Computed values

tetragonal BeMgCd2Te4 (P-42m) by SevenNet-l3i5 (machine-learned potential) -> V/N 32.4 A^3/atom
L12 TiAl3, biaxially strained by +1% in the (001) plane, cell otherwise fixed by HSE03 -> min. optical phonon freq. at Γ (imag. as negative) 255.1 1/cm
tetragonal Sc2Co (I4/mcm) by PBEsol -> formation energy per atom -0.26 eV/atom; vs experiment: formation enthalpy = -80.2 kJ/mol (give or take 0.02, by direct synthesis calorimetry)
tetragonal Ni3Sn (I4/mmm) by HSE06 -> electronic DOS in a window of about ±0.2 eV centered on the Fermi energy 0.359 states/eV per atom, mean Fermi velocity ⟨v_F⟩ 6.972 10⁵ m/s
hexagonal SrCuAs (P63/mmc) by PBEsol -> V/N 21.7 A^3/atom
tetragonal MgLuNO (P4/mmm) by HSE12s -> calculated smallest direct gap 2.347 eV
trigonal BaAlSnH (P3m1) by HSE06 -> calculated smallest direct gap 1.657 eV, hole eff. mass (directional harmonic avg.) 0.217 mₑ
tetragonal Sc2PdAu3 (P4mm) by r2SCAN -> a 3.510 Å, c-axis lattice parameter 8.741 Å, crystallographic density D_x 12.14 g/cm3, mean distance to the closest neighbouring atom 2.843 Å, mean Sc–neighbor distance (10 nearest neighbors) 2.878 Å
In2Ga2N3Sb (Amm2) by HSE06 -> calculated E_g 0.00 eV
rhombohedral BaSrF2 (R-3m), (0001) in-plane biaxial strain of +3% by r2SCAN -> min. optical phonon freq. at Γ (imag. as negative) 73.49 1/cm
orthorhombic KNbO3 (Amm2), (001) in-plane biaxial strain of +2.4% by WC -> strain-induced change in total energy 15.20 meV atom⁻¹, half-trace of the in-plane stress tensor (compression negative) 7.610 GPa
monoclinic Sr2GaBiO6 (C2/m), at the lattice parameters of Sr2AuBiO6 by HSE06 -> calculated smallest direct gap 1.943 eV
orthorhombic Ba3Hf2ZrO9 (Cmmm) by HSE06+BSE -> 589 nm refractive index with excitonic contributions included 2.190
tetragonal Ca2Fe2OS2F2 (I4/mmm) by PBEsol (remark: without LO-TO splitting) -> highest phonon wavenumber at q = 0 (without LO–TO splitting) 589 1/cm
ZnNbCu4 (F-43m) by PET-OMat-S (machine-learned potential) -> isotropic shear modulus μ (Hill approximation) 46.97 GPa, aggregate Young's modulus Y (VRH) 126.6 GPa, C11 175.9 GPa, C12 119.1 GPa, C44 65.81 GPa, ν (Hill average) 0.347
orthorhombic Nb2CSi (Imm2) by PET-MAD-S 1.6 (machine-learned potential) -> min. optical phonon freq. at Γ (imag. as negative) 163.8 1/cm